First-principles data

## WGeAs (C2/m)
r²SCAN results
cell volume per atom: 16.9 Å3/atom

## SnGe3PbC5 (R3m)
rVV10 results
cell volume per atom: 14.7 Å3/atom

## Cs5AuAsP (R3m)
PBEsol results
cell volume per atom: 37.4 Å3/atom

## Mn2Fe2PdNi3 (P4/mmm)
PET-OMat-S (machine-learned potential) results
cell volume per atom: 12.4 Å3/atom

## TiCu4Al (Cmmm)
PET-MAD-S 1.6 (machine-learned potential) results
cell volume per atom: 12.7 Å3/atom

## Cu3Ta2O8 (P-1)
r²SCAN results
remark: not the ground state
cell volume per atom: 11.5 Å3/atom

## Co4NiAl3 (Cmmm)
EAM (force field) results
cell volume per atom: 11.2 Å3/atom

## Pb2CdSe3 (P-3m1)
PET-OMat-S (machine-learned potential) results
cell volume per atom: 27.8 Å3/atom

## AuCu4Mg2Zn2 (Imm2)
HSE06 results
cell volume per atom: 14.6 Å3/atom

## Ta3WMo2 (P4/mmm)
r2SCAN+rVV10 results
cell volume per atom: 16.6 Å3/atom

## cubic perovskite strontium titanium trioxide
HSE06 results
cell volume per atom: 11.8 Å3/atom
observed: volume 11.91 Å³/atom (diffraction)

## Ti2Co8CuNi (P-4m2)
PET-OMat-S (machine-learned potential) results
cell volume per atom: 12.0 Å3/atom

## MgCd5Y8Ag2 (I4/mmm)
PBEsol results
cell volume per atom: 24.7 Å3/atom

## Zr5IrGa2 (I4/mmm)
PBEsol results
cell volume per atom: 18.6 Å3/atom

## VMoGe4 (Cmme)
r²SCAN results
cell volume per atom: 14.8 Å3/atom

## SrPt2In2 (P2_1/m)
r²SCAN results
cell volume per atom: 23.4 Å3/atom

## ordered Sn0.25Si0.75 (Imm2)
PET-OMat-S (machine-learned potential) results
cell volume per atom: 23.8 Å3/atom

## Mn4Co5Cu3Al4 (P-43m)
PBEsol results
cell volume per atom: 11.7 Å3/atom

## Ir8Pt (I4/mmm)
MACE-MPA-0 (machine-learned potential) results
cell volume per atom: 14.4 Å3/atom

## Mg2NiTe3 (P6322)
r²SCAN results
remark: not the ground state; doubtful
cell volume per atom: 23.8 Å3/atom

## Pb3STe2 (C2/m)
PBEsol results
cell volume per atom: 30.6 Å3/atom

## Co6CuAg (Pmm2)
EAM (force field) results
cell volume per atom: 12.1 Å3/atom

## V4Co5 (I4/mmm)
r²SCAN results
cell volume per atom: 11.3 Å3/atom

## Lu4Te2SeS (P2/m)
HSE06 results
cell volume per atom: 24.1 Å3/atom